{"formula": "LiNbF6", "sg": "R-3", "xc": "GGA-PBEsol", "lattice parameter a [Å]": 5.506, "lattice parameter c [Å]": 13.57, "ρ_calc [g/cc]": 2.990, "nearest-neighbor distance averaged over all atoms [Å]": 1.916, "lab value": "a = 5.318, c = 13.586 Å (299 K, synchrotron powder XRD)"}